First-principles data

formula, space group, case, measured, functional, result
In2O4Sr, Fd-3m, -, -, MACE-MPA-0 (machine-learned potential), compression modulus 110 GPa
W, -, -, volume 15.85 Å³/atom (diffraction), vdW-DF3-opt2, volume per atom 15.9 Å^3/atom
ZrSnS4, Imma, "(110) surface, 5.1 Å film", -, optB88-vdW, computed bandgap 0.83 eV
AsCZr3, Cmcm, "Al_As, sublattice concentration 1/6", -, PET-OMat-S (machine-learned potential), substitutional energy 2.04 eV